First-principles data

compound	symmetry	system	measured	method	calculated smallest valence-to-conduction band gap at the same k-point [eV]
Ga8P7As	F-43m	+2.25% biaxial strain in the (111) plane, other dimensions held	-	DFT-PBE	0.916
zinc-blende Si0.5Ge0.5	-	-	-	hybrid DFT (HSE06)	2.182
LaBiAl2O6	P42/mcm	at 16 GPa	-	DFT (r2SCAN)	3.756
cubic rubidium cadmium fluoride	#221	-	-	hybrid DFT (HSE06)	6.591
scandium aluminum nitride (Sc2AlN3)	#164	under uniaxial strain of -1.6% in the [0001] direction	-	DFT-PBE	1.828
gallium aluminum oxide (GaAlO3)	#155	under uniaxial strain of +3.6% in the [0001] direction	GaAlO3 (alloy, R-3c): band gap = 6.45 eV (film, XPS energy-loss onset)	HSE06@PBE	5.258
ordered Cd0.5Zn0.5S	#156	-	-	GW (G0W0 from PBE)	2.246
Mg2SnTiO6	P4/mmm	-	-	hybrid DFT (HSE06)	3.643